Calculated properties

1. GeSi2N4 in Pm: PBE volume 11.3 Å³ per atom
2. InTe (indium(II) telluride) in P63/mmc, under biaxial strain of -1.2% in the (0001) plane: PET-OMAD-S+D3(BJ) (machine-learned potential) energy relative to the unstrained cell 1.811 meV/atom, mean in-plane stress, positive in tension -0.759 GPa
3. KAgI2 (potassium diiodoargentate(I)) in P-3m1: PET-MAD-S 1.6 (machine-learned potential) elastic constant C44 9.59 GPa, Poisson's ratio (Hill average) 0.351, longitudinal speed of sound in a polycrystal 2.562 km/s, transverse speed of sound in a polycrystal 1.229 km/s, elastic Debye temperature 125.5 K
4. CrFeBAs in Pmn21, on the lattice of CrFeBP: r²SCAN magnetic moment 0.65 μB per atom
5. PbSnSe2 in R-3m: r²SCAN (remark: without LO-TO splitting) highest zone-center phonon 142 cm⁻¹
6. La2ScAlO6 in P4/mmm, under 4.5 GPa pressure: PBEsol electron effective mass 0.54 electron masses
7. Nb5N6 in P63/mcm: optB88-vdW (remark: doubtful) density of states within about 0.4 eV of the Fermi level 0.289 states/eV per atom
8. W4SSe7 in P3m1, under biaxial strain of -2.4% in the (0001) plane: PBE+D3(BJ) calculated band gap 0.79 eV
9. GaAlP2 in Cm, under biaxial strain of +3% in the (010) plane: PBE energy relative to the unstrained cell 19.10 meV/atom, mean in-plane stress, positive in tension 4.813 GPa
10. β-niobium subnitride, under biaxial strain of -2.4% in the (0001) plane: r2SCAN+D3(BJ)-ATM density of states within about 0.2 eV of the Fermi level 0.351 states/eV per atom
11. Cu2Se in Cmcm: revPBE density of states within about 0.2 eV of the Fermi level 0.055 states/eV per atom
12. WMoN2 in Pnnm: PET-OMAD-S (machine-learned potential) (remark: doubtful: the cells may differ in a second way, such as a distortion that only some of them made, so their differences needn't come from the stated change) volume 9.9 Å³ per atom
13. Fe8Zn5B4 in Cmmm: PBE formation energy -0.06 eV per atom
14. Hf2S3Se, 2D sheet: GLLB-SC hole mass (harmonic mean over directions) 0.270 m_e
15. La2Se3 (dilanthanum triselenide) in R-3m: PBE+D3(BJ) hole mass (harmonic mean over directions) 0.802 m_e
16. LiCr2InF8 in I422, no spin: PBE energy relative to the ferromagnetic start 2491 meV per Cr atom
17. AlBP2 in C2/m: rev-vdW-DF2 volume 14.6 Å³ per atom
18. CuCaP in P-62m: PBEsol formation energy -0.78 eV per atom
19. Ba2PbTiO6 in Pmm2, uniaxially strained by -3.6% along [100]: r²SCAN volume 14.3 Å³ per atom
20. PbMg3S4 in R3m: PBEsol lattice constant a 4.045 Å, lattice constant c 42.35 Å, density 3.389 g/cm³, mean distance to the nearest neighbour 2.491 Å, shortest distance from Mg to its first shell of neighbours 2.445 Å, longest distance from Mg to its first shell of neighbours 2.480 Å
21. PbSi2 in P3m1: PBE+rVV10L volume 26.0 Å³ per atom
22. GaP in P63/mmc: r2SCAN+rVV10 (remark: without LO-TO splitting) highest zone-center phonon 457 cm⁻¹; vs measured: GaP (zinc blende, F-43m): highest zone-centre phonon 367 cm⁻¹ (Raman spectroscopy)
23. cubic aluminium antimonide, +3% (110) biaxial strain, out-of-plane dimension fixed: WC calculated smallest direct gap 0.630 eV; vs measured: unstrained AlSb (zincblende, F-43m): smallest direct gap 2.22 eV
24. Ca3ZrOsO7 in I4mm: PBEsol magnetic moment 0.01 μB per atom
25. WSnS4 in Pmma: r2SCAN+rVV10 (remark: doubtful: it relaxed to a cell whose proportions differ from the given one's by over 8%) formation energy -0.44 eV per atom
26. Pb6S5Se in P-3m1, under biaxial strain of -1.2% in the (0001) plane: PBE energy relative to the unstrained cell 2.009 meV/atom, mean in-plane stress, positive in tension -0.966 GPa
27. InGaSb2 in P3m1, under biaxial strain of -3% in the (10-10) plane: PET-MAD-S 1.6 (machine-learned potential) volume 30.7 Å³ per atom
28. Mo2Se3Te in P-3m1, P-3m1 order with 24% unlike pairs: LDA (remark: doubtful: it includes the strain energy of another functional's geometry) formation energy -0.59 eV per atom
29. CoPd2Ni in P3m1: r²SCAN magnetic moment 0.84 μB per atom
30. RuCoNiSi6 in P3m1, +0.75% biaxial strain in the (0001) plane: LDA density of states within about 0.2 eV of the Fermi level 0.338 states/eV per atom
31. Ru4Cu3Al3 in C2/m: r²SCAN density of states within about 0.2 eV of the Fermi level 0.719 states/eV per atom
32. monoclinic GaAlO3, under +1.8% shear between [001] and [010]: PET-MAD-S 1.6 (machine-learned potential) energy relative to the unstrained cell 0.597 meV/atom, shear stress 1.051 GPa